Calculated properties

At the r²SCAN+rVV10 level, orthorhombic C2Cl2FNS [P212121] shows a V/N of 19 A^3/atom. Measurements on it find a volume of 20.56 Å³/atom (193 K, diffraction).